{"formula": "As1 Ca1 In1 Se1", "sg": "R3m", "xc": "SevenNet-0 (machine-learned potential)", "remark": "without LO-TO splitting", "top optical phonon [cm⁻¹]": 198}
{"formula": "F3 In1 K1", "sg": "R-3", "xc": "PBEsol", "remark": "without LO-TO splitting", "top optical phonon [cm⁻¹]": 449}
{"formula": "B1 Hf2 Pt6", "sg": "Fm-3m", "xc": "SevenNet-l3i5 (machine-learned potential)", "remark": "without LO-TO splitting", "top optical phonon [cm⁻¹]": 308}
{"formula": "HgSbP", "sg": "R3m", "xc": "PBEsol", "remark": "without LO-TO splitting", "top optical phonon [cm⁻¹]": 288}
{"formula": "BiGaO3", "sg": "R-3c", "xc": "SevenNet-l3i5 (machine-learned potential)", "remark": "without LO-TO splitting", "top optical phonon [cm⁻¹]": 645}
{"formula": "Cu1 F8 Ni2 Sr1", "sg": "Cmmm", "xc": "MACE-MPA-0 (machine-learned potential)", "remark": "without LO-TO splitting", "top optical phonon [cm⁻¹]": 436}
{"formula": "Al1 Ru5 Ti4", "sg": "P4/mmm", "xc": "PBEsol", "remark": "without LO-TO splitting", "top optical phonon [cm⁻¹]": 390}
{"formula": "Al1 Cu1 Mg2", "sg": "P63/mmc", "xc": "SevenNet-l3i5 (machine-learned potential)", "remark": "without LO-TO splitting", "top optical phonon [cm⁻¹]": 302}
{"formula": "Li1 Ru1 Si1 Ta1", "sg": "F-43m", "xc": "SG4", "remark": "without LO-TO splitting", "top optical phonon [cm⁻¹]": 479}
{"formula": "Y3Sb2Se", "sg": "Immm", "xc": "PET-OMAD-S (machine-learned potential)", "remark": "without LO-TO splitting", "top optical phonon [cm⁻¹]": 195}
{"formula": "Hg1 S1 Se1 Zn1", "sg": "R3m", "case": "+1.5% isotropic strain within the (0001) plane", "xc": "LDA", "remark": "without LO-TO splitting", "top optical phonon [cm⁻¹]": 275}
{"formula": "Pb2 S1 Se2 Sn1", "sg": "P-3m1", "xc": "PET-MAD-S 1.6 (machine-learned potential)", "remark": "without LO-TO splitting", "top optical phonon [cm⁻¹]": 193}
{"formula": "Cd4SSe2Te", "sg": "I-42m", "xc": "PET-MAD-S 1.6 (machine-learned potential)", "remark": "without LO-TO splitting", "top optical phonon [cm⁻¹]": 256}
{"formula": "WRu2Co", "sg": "Pmm2", "xc": "PBEsol", "remark": "without LO-TO splitting", "top optical phonon [cm⁻¹]": 237}
{"formula": "NiAlPb", "sg": "F-43m", "xc": "MACE-MPA-0 (machine-learned potential)", "remark": "without LO-TO splitting", "top optical phonon [cm⁻¹]": 202}
{"formula": "S4 Sn1 W1", "sg": "R3m", "xc": "r2SCAN+rVV10", "remark": "without LO-TO splitting", "top optical phonon [cm⁻¹]": 412}
{"formula": "silver hexachlororhenate", "sg": "Fm-3m", "xc": "MACE-MPA-0 (machine-learned potential)", "remark": "without LO-TO splitting", "top optical phonon [cm⁻¹]": 349}
{"formula": "cinnabar-type mercury selenide", "sg": "P3221", "case": "external pressure of 1 GPa", "xc": "rev-vdW-DF2", "remark": "without LO-TO splitting", "top optical phonon [cm⁻¹]": 203, "expt.": "HgSe (F-43m) at ambient pressure: highest zone-centre phonon = 133 cm⁻¹ (90 K, Raman scattering)"}
{"formula": "CsLiHgTe2", "sg": "I-4m2", "xc": "PET-MAD-S 1.6 (machine-learned potential)", "remark": "without LO-TO splitting", "top optical phonon [cm⁻¹]": 256}
{"formula": "C5H5NO3S", "sg": "P21/c", "xc": "rVV10", "remark": "without LO-TO splitting", "top optical phonon [cm⁻¹]": 3166}
{"formula": "anti-CdCl2-type Cs2O", "sg": "R-3m", "case": "+3% biaxial strain in the (0001) plane", "xc": "LDA", "remark": "without LO-TO splitting", "top optical phonon [cm⁻¹]": 300}
{"formula": "Cu2 Ga2 Hg1 S5", "sg": "Cm", "xc": "MACE-MPA-0 (machine-learned potential)", "remark": "without LO-TO splitting", "top optical phonon [cm⁻¹]": 339}
{"formula": "Mg1 Pd5", "sg": "C2/m", "xc": "PET-OMat-S (machine-learned potential)", "remark": "without LO-TO splitting", "top optical phonon [cm⁻¹]": 251}
{"formula": "C4 Mg1 N8 Sn3", "sg": "R-3m", "xc": "BEEF-vdW", "remark": "without LO-TO splitting", "top optical phonon [cm⁻¹]": 1943}
{"formula": "inverse perovskite La3InN", "case": "+3% isotropic strain within the (001) plane", "xc": "r²SCAN", "remark": "without LO-TO splitting", "top optical phonon [cm⁻¹]": 316}
{"formula": "F1 Sc1 Se1", "sg": "P63mc", "xc": "r²SCAN", "remark": "without LO-TO splitting", "top optical phonon [cm⁻¹]": 374}
{"formula": "Cd1 Hg3 S8 Zn4", "sg": "P3m1", "xc": "SevenNet-0 (machine-learned potential)", "remark": "without LO-TO splitting", "top optical phonon [cm⁻¹]": 300}
{"formula": "Cd1 S4 Sn3", "sg": "P-43m", "xc": "PBEsol", "remark": "without LO-TO splitting", "top optical phonon [cm⁻¹]": 250}
{"formula": "Ag3 Ba2 In4 Li1", "sg": "P-4m2", "xc": "PET-OMat-S (machine-learned potential)", "remark": "without LO-TO splitting", "top optical phonon [cm⁻¹]": 282}
{"formula": "alpha-niobium dioxide", "sg": "I41/a", "xc": "MACE-MPA-0 (machine-learned potential)", "remark": "without LO-TO splitting", "top optical phonon [cm⁻¹]": 627}
{"formula": "SrMg3SnN4", "sg": "Cm", "xc": "PET-OMat-S (machine-learned potential)", "remark": "without LO-TO splitting", "top optical phonon [cm⁻¹]": 675}
{"formula": "Al2 As2 Ga3 Sb3", "sg": "I-4m2", "xc": "r²SCAN", "remark": "without LO-TO splitting", "top optical phonon [cm⁻¹]": 356}